Calculated properties

Within r2SCAN+rVV10, KPdGe2 in R-3m is found to have a volume per atom of 23.6 Å³ per atom.
TiFeAl in Cmcm, no. 63 was studied in PBE, where its net magnetic moment μ equals 0.30 μB/atom.
As measured, ThNi2H2 (P6/mmm) has a volume of 10.25 Å³/atom (diffraction). ThNi2H2 in P6/mmm, no. 191 was studied in r²SCAN, where its volume per atom equals 11.3 Å³ per atom.
Within PBE, Ba2PdO2F2 in I4/mmm is found to have a ρ of 6.02 g cm⁻³, a ΔE vs. competing phases of 52 meV atom⁻¹, a crystal binding energy relative to isolated atoms of 4.82 eV atom⁻¹ and a total DOS at the Fermi energy of 0.53 per eV per atom.